Experimentally, AuCu (P4/mmm) has a formation enthalpy of -0.0932 eV per atom (at 320 K, by liquid tin solution calorimetry). PET-OMAD-S (machine-learned potential) gives L10 AuCu in P4/mmm an E_form of -0.06 eV/atom.